Relaxed structures from a DFT study of Ni on Ti's site in Pb2ZrTiO6 (R3m)

They can include metastable forms and reference structures, such as a clean host or a free molecule. Learned potentials proposed many of the starting structures, and made any amorphous part.

A periodic cell (NiO36Pb12Ti5Zr6, charge -2, atomic moments summing to 2 μB), relaxed in r2SCAN with forces of up to 0.15 eV/Å left:
60
Lattice="5.7339 -6.621 -4.7477 -2.867 8.2762 -4.7477 5.7339 6.621 4.7477" pbc="T T T"
O 4.257 2.442 -7.635
Pb 2.871 4.805 -7.127
Ni 2.869 1.662 -6.33
O 5.747 -1.675 -5.29
O 4.374 0.783 -5.259
O 2.864 3.407 -5.259
O 1.42 5.816 -5.277
O 4.306 5.817 -5.29
O 7.177 5.801 -5.321
Pb 2.874 -1.41 -4.825
Pb 0.172 3.242 -4.802
Pb 5.555 3.197 -4.826
Pb 8.597 8.26 -4.736
Zr 5.738 -0.022 -3.862
Zr 8.601 4.893 -3.901
Zr 2.873 4.989 -3.845
O 7.295 -0.856 -2.863
O 5.738 1.744 -2.875
O 4.369 4.049 -2.855
O 1.365 4.065 -2.85
O 7.083 4.068 -2.858
O 8.592 6.658 -2.898
O 2.874 6.758 -2.865
O 1.513 9.054 -2.878
O 4.221 9.071 -2.883
O 7.196 9.06 -2.891
O 4.2 -0.85 -2.846
Pb 2.879 1.68 -2.453
Pb 8.602 1.649 -2.432
Pb -0.161 6.722 -2.406
Pb 5.927 6.764 -2.426
Ti 2.875 -1.664 -1.498
Ti 8.597 -1.662 -1.489
Ti -0.007 3.323 -1.499
Ti 5.748 3.345 -1.521
Ti 2.871 8.256 -1.504
O 2.861 0.009 -0.573
O 8.605 0.006 -0.571
O 1.437 2.483 -0.572
O 4.31 2.472 -0.579
O 7.156 2.456 -0.586
O 10.044 2.465 -0.572
O 2.865 9.939 -0.601
O 4.295 12.422 -0.565
O 5.727 4.942 -0.544
O 1.463 7.444 -0.541
O 4.276 7.447 -0.539
O 7.112 7.4 -0.509
Pb 5.745 0.007 -0.024
Pb 2.864 4.995 -0.029
Zr 2.885 1.668 0.847
Zr 8.585 1.72 0.852
Zr 5.736 6.626 0.876
O 2.854 3.41 1.878
O 8.609 3.422 1.906
O 4.215 5.718 1.878
O 7.241 5.731 1.889
O 5.728 8.373 1.885
O 4.387 10.7 1.894
Pb 5.741 3.333 2.33

A periodic cell (NiO36Pb12Ti5Zr6), relaxed in r2SCAN with forces of up to 0.24 eV/Å left:
60
Lattice="5.7339 -6.621 -4.7477 -2.867 8.2762 -4.7477 5.7339 6.621 4.7477" pbc="T T T"
O 4.219 2.4 -7.505
Pb 2.749 4.814 -7.193
Ni 2.851 1.653 -6.39
O 5.644 -1.624 -5.301
O 4.189 0.824 -5.332
O 2.881 3.25 -5.342
O 1.447 5.777 -5.313
O 4.335 5.772 -5.265
O 7.215 5.84 -5.309
Pb 3.001 -1.432 -4.897
Pb 5.563 3.214 -4.863
Pb 0.019 3.342 -4.811
Zr 5.853 -0.055 -3.853
Zr 2.839 4.973 -3.858
Zr 8.557 4.963 -3.884
O 4.21 -0.803 -2.883
O 5.599 1.731 -2.877
O 4.333 4.043 -2.859
O 1.308 4.077 -2.851
O 2.855 6.699 -2.859
O 1.521 9.053 -2.878
O 7.307 -0.857 -2.811
O 7.072 4.055 -2.835
O 8.573 6.755 -2.811
O 4.263 8.993 -2.846
O 7.295 9.072 -2.831
Pb 3.087 1.594 -2.511
Pb 8.761 1.737 -2.468
Pb 5.721 6.762 -2.478
Pb -0.093 6.69 -2.434
Ti 2.855 -1.67 -1.518
Ti 8.56 -1.673 -1.482
Ti 0.055 3.322 -1.491
Ti 5.777 3.338 -1.538
Ti 2.847 8.31 -1.491
O 10.042 2.455 -0.554
O 5.662 4.963 -0.57
O 1.375 7.503 -0.56
O 7.194 7.484 -0.603
O 2.922 -0.005 -0.543
O 8.718 -0.023 -0.524
O 7.126 2.437 -0.534
O 1.374 2.501 -0.478
O 4.267 2.514 -0.53
O 4.273 7.454 -0.546
O 2.879 9.945 -0.549
O 4.317 12.439 -0.523
Pb 11.337 -0.01 -0.124
Pb 3.065 4.91 -0.09
Pb 5.682 -0.002 -0.029
Zr 2.841 1.643 0.843
Zr 8.555 1.713 0.839
Zr 5.806 6.648 0.842
O 2.944 3.4 1.897
O 8.679 3.39 1.931
O 4.31 5.71 1.859
O 7.263 5.726 1.883
O 5.646 8.376 1.897
O 4.312 10.688 1.898
Pb 5.643 3.414 2.281

A periodic cell (NiO36Pb12Ti5Zr6, atomic moments summing to 1.9 μB), relaxed in r2SCAN with forces of up to 0.16 eV/Å left:
60
Lattice="5.7339 -6.621 -4.7477 -2.867 8.2762 -4.7477 5.7339 6.621 4.7477" pbc="T T T"
O 4.3 2.403 -7.655
Pb 2.802 4.843 -7.174
Ni 2.85 1.661 -6.364
O 5.603 -1.619 -5.321
O 4.216 0.911 -5.339
O 2.957 3.288 -5.341
O 1.467 5.765 -5.349
O 4.349 5.754 -5.282
O 7.222 5.836 -5.319
Pb 5.45 3.217 -4.883
Pb 2.983 -1.583 -4.803
Zr 5.84 -0.051 -3.867
Zr 2.819 4.985 -3.867
Zr 8.532 4.957 -3.87
O 4.201 -0.802 -2.906
O 5.623 1.741 -2.897
O 4.306 4.025 -2.874
O 1.285 4.086 -2.877
O 2.852 6.715 -2.87
O 1.579 9.1 -2.896
O 7.267 -0.889 -2.82
O 7.034 4.1 -2.82
O 8.585 6.734 -2.817
O 4.292 8.991 -2.825
O 7.306 9.073 -2.811
Pb 3.081 1.639 -2.528
Pb 8.809 1.668 -2.459
Pb -0.164 6.727 -2.47
Pb 5.761 6.75 -2.392
Ti 2.853 -1.658 -1.496
Ti 8.594 -1.66 -1.486
Ti 0.049 3.331 -1.501
Ti 5.793 3.323 -1.531
Ti 2.83 8.292 -1.494
O 2.938 -0.015 -0.563
O 4.299 2.467 -0.599
O 1.365 7.486 -0.587
O 2.897 9.943 -0.554
O 8.659 -0.015 -0.528
O 1.399 2.512 -0.53
O 7.135 2.461 -0.513
O 10.037 2.478 -0.543
O 5.611 4.941 -0.541
O 4.207 7.41 -0.517
O 7.064 7.449 -0.546
O 4.35 12.422 -0.491
Pb 3.062 4.991 -0.081
Pb 0.014 0.014 -0.046
Pb 5.733 0.014 -0.034
Pb 5.687 9.939 -0.048
Zr 2.89 1.688 0.819
Zr 8.593 1.673 0.857
Zr 5.815 6.632 0.878
O 2.985 3.409 1.89
O 8.683 3.416 1.871
O 7.239 5.694 1.93
O 4.225 5.764 1.876
O 5.605 8.376 1.908
O 4.305 10.685 1.888
Pb 5.633 3.348 2.3

A periodic cell (NiO36Pb12Ti5Zr6, charge +2), relaxed in r2SCAN with forces of up to 0.15 eV/Å left:
60
Lattice="5.7339 -6.621 -4.7477 -2.867 8.2762 -4.7477 5.7339 6.621 4.7477" pbc="T T T"
O 4.166 2.516 -7.624
Ni 2.868 1.802 -6.534
O 2.877 3.351 -5.456
O 5.692 -1.593 -5.321
O 7.163 5.766 -5.283
O 1.421 5.864 -5.269
O 4.328 5.864 -5.213
O 2.161 0.845 -5.112
O 3.616 0.842 -5.143
Pb 5.869 3.317 -4.797
Pb 2.874 8.152 -4.802
Zr 2.864 4.846 -3.994
Zr 5.817 -0.068 -3.811
Zr 8.602 5.096 -3.817
O 4.176 -0.8 -2.862
O 5.669 1.762 -2.865
O 7.113 4.073 -2.87
O 1.301 4.184 -2.866
O 2.846 6.651 -2.862
O 8.585 6.88 -2.873
O 7.298 9.156 -2.856
O 7.249 -0.867 -2.802
O 4.406 4.175 -2.843
O 1.517 9.03 -2.836
O 4.198 9.035 -2.841
Pb 5.711 -3.429 -2.587
Pb 5.455 6.446 -2.573
Pb 0.278 6.487 -2.559
Pb 2.895 1.544 -2.453
Pb 8.619 1.762 -2.45
Ti 2.881 -1.666 -1.527
Ti 8.594 -1.67 -1.471
Ti 0.01 3.31 -1.516
Ti 5.73 3.292 -1.506
Ti 2.864 8.308 -1.469
O 2.819 0.03 -0.565
O 10.042 2.499 -0.56
O 5.779 5.016 -0.588
O 1.339 7.516 -0.555
O 4.363 7.493 -0.567
O 8.641 0.005 -0.541
O 7.179 2.502 -0.55
O 1.421 2.576 -0.512
O 4.292 2.564 -0.504
O 2.866 9.93 -0.525
O 4.305 12.402 -0.548
Pb 2.861 4.787 -0.094
Pb 8.591 4.819 -0.065
Pb 5.599 9.953 -0.053
Zr 2.906 1.628 0.887
Zr 8.563 1.602 0.873
Zr 5.652 6.556 0.918
O 2.849 3.412 1.897
O 8.621 3.395 1.896
O 4.246 5.716 1.935
O 7.228 5.732 1.877
O 5.78 8.373 1.869
O 4.344 10.691 1.87
Pb 5.753 3.329 2.328
Pb 5.741 6.664 4.585

A periodic cell (NiO36Pb12Ti5Zr6, charge -4), relaxed in r2SCAN with forces of up to 0.12 eV/Å left:
60
Lattice="5.7339 -6.621 -4.7477 -2.867 8.2762 -4.7477 5.7339 6.621 4.7477" pbc="T T T"
O 4.303 2.473 -7.747
Pb 2.865 4.352 -7.219
O 5.569 -1.628 -5.29
O 4.588 1.008 -5.258
O 7.194 5.807 -5.337
Ni 2.762 1.109 -5.2
O 2.772 3.406 -5.196
O 4.336 5.831 -5.205
O 1.42 5.904 -5.161
Pb 2.893 -1.482 -4.864
Pb 0.143 3.35 -4.85
Pb 5.603 3.174 -4.836
Pb -2.85 8.246 -4.723
Pb 2.877 8.224 -4.738
Zr 8.606 4.854 -3.939
Zr 5.782 -0.072 -3.849
Zr 2.861 4.993 -3.826
O 7.188 9.07 -3.075
O 8.581 6.612 -2.956
O 7.334 -0.893 -2.888
O 7.094 3.977 -2.909
O 1.499 9.013 -2.895
O 4.292 8.987 -2.869
O 4.175 -0.834 -2.838
O 5.609 1.697 -2.83
O 4.354 4.031 -2.834
O 1.33 4.091 -2.816
O 2.895 6.74 -2.808
Pb 3.022 1.595 -2.595
Pb 6.051 6.956 -2.625
Pb 8.754 1.684 -2.466
Pb -0.36 6.922 -2.515
Ti 2.919 -1.676 -1.476
Ti 8.547 -1.69 -1.483
Ti 0.036 3.354 -1.483
Ti 5.768 3.398 -1.542
Ti 2.858 8.221 -1.478
O 2.866 9.938 -0.656
O 2.88 0.019 -0.573
O 8.602 -0.009 -0.606
O 7.139 2.426 -0.619
O 10.038 2.446 -0.591
O 5.85 5.008 -0.593
O 6.685 7.752 -0.623
O 1.4 2.617 -0.459
O 4.405 2.606 -0.467
O 1.443 7.46 -0.496
O 4.308 12.43 -0.53
O 4.116 7.387 -0.386
Pb 2.959 5.09 -0.055
Zr 2.955 1.74 0.766
Zr 8.524 1.789 0.801
Zr 5.787 6.648 0.881
O 4.275 5.653 1.837
O 7.209 5.618 1.907
O 4.316 10.621 1.899
O 2.901 3.373 1.952
O 5.732 8.339 1.964
O 8.681 3.309 2.082
Pb 5.695 3.468 2.298

A periodic cell (NiO36Pb12Ti5Zr6, charge -3, atomic moments summing to 1 μB), relaxed in r2SCAN with forces of up to 0.17 eV/Å left:
60
Lattice="5.7339 -6.621 -4.7477 -2.867 8.2762 -4.7477 5.7339 6.621 4.7477" pbc="T T T"
Pb 2.874 1.622 -9.423
O 4.298 2.458 -7.743
Pb 2.848 4.389 -7.234
O 5.596 -1.657 -5.264
O 4.631 0.967 -5.278
Ni 2.849 1.416 -5.294
O 7.183 5.806 -5.328
O 2.765 3.388 -5.206
O 1.412 5.832 -5.242
O 4.324 5.825 -5.209
Pb 3.051 -1.753 -4.788
Pb 5.675 3.212 -4.819
Pb 0.095 3.318 -4.812
Pb 2.78 8.172 -4.753
Zr 8.602 4.888 -3.928
Zr 5.824 -0.058 -3.85
Zr 2.86 4.982 -3.838
O 7.186 9.111 -3.037
O 7.352 -0.903 -2.873
O 4.192 -0.8 -2.859
O 7.069 4.022 -2.911
O 8.551 6.625 -2.92
O 1.483 9.013 -2.881
O 5.642 1.703 -2.818
O 4.331 4.016 -2.842
O 1.319 4.062 -2.832
O 2.847 6.733 -2.836
O 4.249 9 -2.824
Pb 3.091 1.579 -2.577
Pb 8.772 1.714 -2.481
Pb -0.298 6.914 -2.513
Pb 6.067 6.882 -2.537
Ti 2.894 -1.667 -1.494
Ti 8.538 -1.686 -1.481
Ti 0.051 3.344 -1.494
Ti 5.762 3.404 -1.53
Ti 2.866 8.227 -1.484
O 2.942 -0.018 -0.55
O 8.606 0.014 -0.604
O 7.168 2.541 -0.592
O 9.961 2.567 -0.572
O 5.772 5.018 -0.589
O 6.753 7.699 -0.569
O 2.817 9.928 -0.624
O 4.304 12.41 -0.577
O 1.376 2.554 -0.478
O 4.386 2.573 -0.492
O 1.475 7.415 -0.504
O 4.138 7.383 -0.417
Pb 2.988 5.112 -0.077
Zr 2.934 1.742 0.783
Zr 8.477 1.678 0.799
Zr 5.777 6.625 0.909
O 8.651 3.417 1.869
O 4.269 5.632 1.851
O 7.258 5.734 1.902
O 4.316 10.657 1.895
O 2.909 3.357 1.973
O 5.626 8.347 1.969
Pb 5.636 3.424 2.296

A periodic cell (NiO36Pb12Ti5Zr6, charge -1, atomic moments summing to 1 μB), relaxed in r2SCAN with forces of up to 0.18 eV/Å left:
60
Lattice="5.7339 -6.621 -4.7477 -2.867 8.2762 -4.7477 5.7339 6.621 4.7477" pbc="T T T"
O 4.293 2.442 -7.66
Pb 3.014 4.817 -7.179
Ni 2.87 1.649 -6.37
O 5.713 -1.637 -5.323
O 4.252 0.83 -5.327
O 2.987 3.278 -5.328
O 1.405 5.757 -5.296
O 4.292 5.78 -5.3
O 7.157 5.817 -5.27
Pb 2.817 -1.364 -4.893
Pb 5.49 3.198 -4.874
Zr 5.74 -0.031 -3.87
Zr 8.546 4.935 -3.884
Zr 2.844 5.003 -3.87
O 4.146 -0.868 -2.88
O 5.645 1.739 -2.886
O 1.369 4.016 -2.869
O 4.335 4.036 -2.872
O 4.292 8.988 -2.863
O 1.573 9.071 -2.857
O 7.213 -0.847 -2.839
O 7.098 4.081 -2.765
O 2.878 6.705 -2.847
O 8.634 6.722 -2.819
O 7.283 9.038 -2.775
Pb 2.951 1.802 -2.5
Pb -0.152 6.669 -2.458
Pb 8.663 1.618 -2.416
Pb 5.758 6.756 -2.397
Ti 8.641 -1.678 -1.481
Ti 2.925 -1.637 -1.511
Ti 0.006 3.323 -1.491
Ti 5.784 3.334 -1.513
Ti 2.831 8.288 -1.492
O 4.268 2.467 -0.602
O 2.816 -0.013 -0.547
O 8.556 -0.009 -0.538
O 7.103 2.402 -0.506
O 1.4 2.488 -0.549
O 10.023 2.478 -0.547
O 5.646 4.906 -0.506
O 7.122 7.323 -0.505
O 4.249 7.408 -0.542
O 1.412 7.477 -0.543
O 2.963 9.933 -0.54
O 4.276 12.467 -0.513
Pb 0.184 -0.017 -0.068
Pb 5.898 0.051 -0.05
Pb 2.898 5.002 -0.049
Pb 5.723 9.953 -0.038
Zr 2.967 1.675 0.842
Zr 8.686 1.685 0.895
Zr 5.726 6.647 0.881
O 2.789 3.417 1.884
O 7.163 5.674 1.916
O 4.151 5.758 1.896
O 5.607 8.379 1.901
O 4.39 10.763 1.876
O 8.482 3.352 1.975
Pb 5.957 3.394 2.274

A periodic cell (NiO36Pb12Ti5Zr6, charge -1, atomic moments summing to 2.9 μB), relaxed in r2SCAN with forces of up to 0.21 eV/Å left:
60
Lattice="5.7339 -6.621 -4.7477 -2.867 8.2762 -4.7477 5.7339 6.621 4.7477" pbc="T T T"
O 4.229 2.451 -7.608
Pb 2.891 4.828 -7.126
Ni 2.876 1.644 -6.316
O 5.738 -1.649 -5.314
O 4.32 0.801 -5.299
O 2.894 3.36 -5.284
O 1.42 5.792 -5.296
O 4.313 5.799 -5.3
O 7.179 5.812 -5.315
Pb 2.861 -1.468 -4.799
Pb 5.588 3.229 -4.814
Pb 0.092 3.306 -4.789
Zr 5.748 -0.024 -3.864
Zr 8.587 4.908 -3.894
Zr 2.872 4.99 -3.856
O 4.196 -0.853 -2.864
O 7.275 -0.856 -2.857
O 5.717 1.744 -2.879
O 1.361 4.081 -2.858
O 4.365 4.05 -2.856
O 7.079 4.07 -2.85
O 2.874 6.744 -2.861
O 8.598 6.683 -2.89
O 1.52 9.056 -2.874
O 4.224 9.065 -2.883
O 7.219 9.048 -2.848
Pb 8.593 1.638 -2.433
Pb 2.886 1.691 -2.448
Pb -0.1 6.652 -2.418
Pb 5.861 6.731 -2.416
Ti 2.876 -1.657 -1.497
Ti 8.608 -1.661 -1.494
Ti -0.003 3.312 -1.497
Ti 5.744 3.337 -1.513
Ti 2.867 8.265 -1.503
O 2.855 0.007 -0.568
O 8.606 0.005 -0.565
O 7.151 2.448 -0.576
O 1.438 2.504 -0.559
O 4.303 2.478 -0.565
O 10.044 2.476 -0.563
O 5.719 4.952 -0.551
O 4.3 7.464 -0.554
O 2.881 9.944 -0.592
O 4.301 12.426 -0.558
O 7.17 7.385 -0.535
O 1.445 7.461 -0.547
Pb 5.758 0.031 -0.03
Pb 2.873 4.962 -0.036
Pb 2.871 14.859 -0.005
Zr 2.882 1.654 0.859
Zr 8.602 1.703 0.862
Zr 5.729 6.635 0.876
O 2.855 3.413 1.876
O 8.586 3.422 1.891
O 4.216 5.738 1.881
O 7.235 5.733 1.885
O 5.736 8.385 1.883
O 4.393 10.713 1.881
Pb 5.765 3.331 2.319

A periodic cell (NiO36Pb12Ti5Zr6, charge +1, atomic moments summing to 0.9 μB), relaxed in r2SCAN with forces of up to 0.20 eV/Å left:
60
Lattice="5.7339 -6.621 -4.7477 -2.867 8.2762 -4.7477 5.7339 6.621 4.7477" pbc="T T T"
O 4.226 2.388 -7.513
Pb 2.763 4.815 -7.189
Ni 2.862 1.65 -6.393
O 5.635 -1.616 -5.311
O 4.192 0.827 -5.35
O 2.934 3.239 -5.344
O 1.462 5.761 -5.327
O 7.241 5.855 -5.313
O 4.366 5.76 -5.248
Pb 5.48 3.201 -4.857
Pb 3.019 -1.459 -4.833
Zr 2.831 4.978 -3.856
Zr 8.539 4.962 -3.874
Zr 5.877 -0.06 -3.843
O 4.226 -0.807 -2.886
O 5.602 1.729 -2.874
O 4.319 4.021 -2.862
O 1.297 4.091 -2.856
O 2.869 6.696 -2.85
O 4.277 8.993 -2.851
O 1.539 9.058 -2.875
O 7.317 -0.873 -2.8
O 7.054 4.052 -2.848
O 8.575 6.757 -2.821
O 7.306 9.081 -2.824
Pb 3.087 1.612 -2.505
Pb 8.794 1.716 -2.456
Pb 5.712 6.779 -2.45
Pb -0.102 6.682 -2.426
Ti 2.856 -1.665 -1.5
Ti 8.581 -1.681 -1.475
Ti 0.062 3.314 -1.486
Ti 5.79 3.333 -1.533
Ti 2.842 8.309 -1.484
O 10.046 2.477 -0.552
O 5.661 4.974 -0.582
O 1.383 7.499 -0.559
O 7.203 7.493 -0.615
O 2.898 9.948 -0.551
O 2.937 -0.006 -0.541
O 8.728 -0.018 -0.529
O 7.133 2.444 -0.533
O 1.391 2.505 -0.483
O 4.274 2.515 -0.526
O 4.283 7.459 -0.545
O 4.341 12.427 -0.516
Pb 3.091 4.905 -0.069
Pb 5.689 0.001 -0.026
Pb 5.707 9.974 -0.039
Zr 8.571 1.702 0.842
Zr 5.821 6.65 0.845
Zr 2.845 1.641 0.858
O 2.969 3.391 1.91
O 8.693 3.411 1.897
O 4.318 5.721 1.853
O 7.28 5.732 1.889
O 5.646 8.379 1.894
O 4.315 10.692 1.889
Pb 5.646 3.376 2.289
Pb 5.623 6.589 4.626

A periodic cell (NiO36Pb12Ti5Zr6, charge -2, atomic moments summing to 2 μB), relaxed in r2SCAN with forces of up to 0.22 eV/Å left:
60
Lattice="5.7339 -6.621 -4.7477 -2.867 8.2762 -4.7477 5.7339 6.621 4.7477" pbc="T T T"
O 4.279 2.396 -7.658
Pb 2.947 4.807 -7.151
Ni 2.851 1.653 -6.364
O 5.804 -1.678 -5.329
O 4.324 0.714 -5.286
O 3.021 3.394 -5.281
O 1.36 5.718 -5.287
O 7.127 5.737 -5.321
O 4.249 5.896 -5.303
Pb 2.805 -1.329 -4.905
Pb 5.445 3.125 -4.9
Zr 5.728 -0.061 -3.887
Zr 8.514 4.886 -3.933
Zr 2.846 4.979 -3.861
O 4.208 -0.951 -2.875
O 7.301 -0.807 -2.868
O 5.571 1.712 -2.898
O 1.404 3.964 -2.861
O 4.405 4.121 -2.874
O 8.606 6.641 -2.912
O 2.789 6.734 -2.859
O 4.314 8.924 -2.921
O 7.211 9.076 -2.926
O 1.596 9.151 -2.869
O 7.152 3.953 -2.797
Pb 8.572 1.63 -2.462
Pb 2.922 1.678 -2.472
Pb -0.275 6.585 -2.49
Pb 5.792 6.889 -2.47
Ti 2.882 -1.667 -1.522
Ti 8.597 -1.667 -1.508
Ti -0.001 3.296 -1.514
Ti 5.732 3.357 -1.542
Ti 2.811 8.243 -1.521
O 2.917 -0.002 -0.581
O 8.65 -0.006 -0.599
O 7.048 2.327 -0.574
O 1.35 2.398 -0.567
O 4.208 2.548 -0.606
O 9.967 2.546 -0.604
O 4.25 7.368 -0.579
O 3.038 9.927 -0.602
O 4.257 12.488 -0.563
O 5.747 4.886 -0.501
O 7.095 7.378 -0.527
O 1.442 7.526 -0.5
Pb 5.811 0.011 -0.066
Pb 2.896 4.961 -0.065
Pb 5.728 9.945 -0.066
Pb 0.025 -0.025 -0.019
Zr 2.915 1.642 0.838
Zr 8.601 1.747 0.816
Zr 5.713 6.642 0.855
O 4.444 10.827 1.829
O 2.712 3.393 1.867
O 8.438 3.384 1.933
O 4.225 5.639 1.855
O 7.237 5.788 1.886
O 5.561 8.383 1.864
Pb 5.812 3.381 2.28

A periodic cell (NiO36Pb12Ti5Zr6, charge -2, atomic moments summing to 2 μB), relaxed in r2SCAN with forces of up to 0.14 eV/Å left:
60
Lattice="5.7339 -6.621 -4.7477 -2.867 8.2762 -4.7477 5.7339 6.621 4.7477" pbc="T T T"
O 4.196 2.588 -7.642
Pb 2.888 4.804 -7.154
Ni 2.89 1.65 -6.337
O 5.636 -1.677 -5.304
O 4.479 0.906 -5.265
O 2.708 3.402 -5.263
O 4.389 5.683 -5.307
O 1.492 5.943 -5.268
O 7.25 5.911 -5.314
Pb 2.865 -1.443 -4.859
Pb 5.619 3.179 -4.84
Pb 0.175 3.292 -4.837
Pb -2.844 8.253 -4.75
Zr 5.751 -0.035 -3.87
Zr 8.619 4.888 -3.906
Zr 2.893 4.976 -3.86
O 7.224 -1.013 -2.868
O 4.139 -0.735 -2.855
O 5.943 1.731 -2.885
O 0.19 1.754 -2.879
O 4.313 3.912 -2.862
O 1.3 4.213 -2.861
O 8.773 6.649 -2.908
O 3.06 6.749 -2.877
O 1.445 8.908 -2.876
O 7.134 8.92 -2.9
O 4.152 9.216 -2.89
O 3.047 -3.228 -2.826
O 7.025 4.214 -2.845
Pb 8.606 1.62 -2.464
Pb 2.883 1.677 -2.479
Pb -0.112 6.691 -2.43
Pb 5.927 6.72 -2.442
Ti 2.892 -1.673 -1.504
Ti 8.617 -1.672 -1.502
Ti 0.007 3.316 -1.512
Ti 5.767 3.331 -1.517
Ti 2.898 8.243 -1.515
O 2.728 -0.008 -0.574
O 8.469 -0.01 -0.572
O 4.407 2.324 -0.592
O 10.143 2.34 -0.568
O 1.526 2.606 -0.582
O 7.242 2.577 -0.582
O 4.383 7.558 -0.563
O 2.729 9.912 -0.589
O 4.385 12.281 -0.568
O 5.587 4.904 -0.52
O 7.217 7.222 -0.519
O 1.575 7.315 -0.535
Pb 2.874 4.979 -0.052
Pb 5.77 0.002 -0.049
Zr 2.906 1.658 0.834
Zr 8.61 1.711 0.845
Zr 5.753 6.623 0.868
O 3.054 3.405 1.863
O 7.172 5.583 1.883
O 4.145 5.878 1.88
O 4.323 10.56 1.896
Pb 5.774 3.308 2.294

A periodic cell (NiO36Pb12Ti5Zr6, charge -4), relaxed in r2SCAN with forces of up to 0.10 eV/Å left:
60
Lattice="5.7339 -6.621 -4.7477 -2.867 8.2762 -4.7477 5.7339 6.621 4.7477" pbc="T T T"
O 4.329 2.439 -7.751
Pb 2.919 4.358 -7.243
O 7.174 5.738 -5.367
O 5.71 -1.64 -5.303
O 4.526 0.905 -5.293
Ni 2.701 1.11 -5.217
O 3.041 3.405 -5.211
O 1.389 5.772 -5.224
O 4.307 5.968 -5.18
Pb 5.489 3.087 -4.936
Pb -0.004 3.44 -4.874
Pb 2.929 8.214 -4.77
Pb -2.853 8.254 -4.741
Zr 8.538 4.836 -3.968
Zr 5.761 -0.088 -3.867
Zr 2.854 4.981 -3.835
O 7.217 9.106 -3.098
O 8.607 6.6 -2.987
O 4.179 -0.881 -2.859
O 7.343 -0.797 -2.866
O 5.479 1.718 -2.859
O 7.153 3.9 -2.871
O 4.362 8.871 -2.921
O 1.583 9.156 -2.867
O 1.392 3.969 -2.847
O 4.399 4.168 -2.802
O 2.748 6.749 -2.836
Pb 2.968 1.58 -2.612
Pb -0.466 6.797 -2.578
Pb 5.969 6.989 -2.62
Pb 8.703 1.648 -2.501
Ti 5.745 3.399 -1.569
Ti 2.926 -1.678 -1.497
Ti 8.548 -1.698 -1.51
Ti 0.026 3.332 -1.502
Ti 2.815 8.208 -1.494
O 8.713 0.004 -0.658
O 2.971 -0.005 -0.553
O 7.056 2.331 -0.612
O 9.973 2.536 -0.624
O 5.965 4.993 -0.589
O 6.627 7.821 -0.633
O 3.08 9.901 -0.633
O 1.337 2.499 -0.486
O 4.326 2.731 -0.458
O 4.084 7.255 -0.466
O 1.409 7.578 -0.457
O 4.301 12.466 -0.547
Pb 2.927 5.024 -0.095
Pb 8.53 5.141 -0.145
Zr 2.977 1.713 0.773
Zr 8.54 1.787 0.762
Zr 5.75 6.664 0.841
O 4.287 5.544 1.775
O 4.39 10.745 1.85
O 7.203 5.681 1.911
O 8.548 3.319 2.028
O 2.72 3.362 1.953
O 5.586 8.32 1.954
Pb 5.763 3.504 2.246

A periodic cell (NiO36Pb12Ti5Zr6, charge -4), relaxed in r2SCAN with forces of up to 0.11 eV/Å left:
60
Lattice="5.7339 -6.621 -4.7477 -2.867 8.2762 -4.7477 5.7339 6.621 4.7477" pbc="T T T"
O 4.357 2.652 -7.481
Pb 2.827 4.566 -7.376
Ni 3.31 0.578 -6.288
O 7.236 5.859 -5.385
O 5.639 -1.604 -5.27
Pb 0.449 3.063 -5.32
Pb 5.282 3.09 -5.303
O 2.809 3.577 -5.261
O 1.48 6.019 -5.192
Pb 3.109 -1.705 -5.054
O 4.382 5.917 -5.137
O -1.35 5.988 -5.019
O 4.294 1.121 -4.828
Pb 8.366 8.204 -4.741
Zr 8.557 4.845 -3.965
Zr 5.826 -0.061 -3.884
Zr 2.834 5.009 -3.809
O 8.136 6.684 -3.054
O 4.181 -0.833 -2.891
O 1.589 9.237 -2.915
O 7.206 9.336 -2.909
O 1.335 4.093 -2.772
O 4.315 4.086 -2.808
O 2.855 6.797 -2.777
O 7.262 -0.772 -2.702
Pb 3.112 1.449 -2.749
O 7.08 4.096 -2.745
O 4.331 9.041 -2.713
Pb 8.847 1.449 -2.595
O 5.591 1.639 -2.573
Pb -0.203 6.423 -2.639
Pb 5.82 6.603 -2.468
Ti 0.022 3.268 -1.581
Ti 5.747 3.285 -1.623
Ti 2.829 -1.729 -1.504
Ti 8.554 -1.701 -1.498
Ti 2.856 8.252 -1.482
O 3.059 0.098 -0.583
O 2.838 10.009 -0.628
O 8.754 0.056 -0.519
O 9.956 2.602 -0.54
O 4.22 2.764 -0.451
O 5.594 5.066 -0.544
O 6.942 7.544 -0.509
O 1.339 7.607 -0.497
O 1.297 2.554 -0.418
O 6.989 2.561 -0.395
O 4.117 7.501 -0.369
Pb 5.565 -0.151 -0.177
Pb 3.126 4.904 -0.167
Zr 2.848 1.663 0.696
Zr 8.445 1.723 0.794
Zr 5.822 6.581 0.907
O 2.939 3.464 1.917
O 4.162 5.854 1.877
O 7.241 5.802 2.038
O 5.574 8.349 2
O 4.309 10.837 2.002
O 8.569 3.354 2.14
Pb 5.494 3.133 2.151
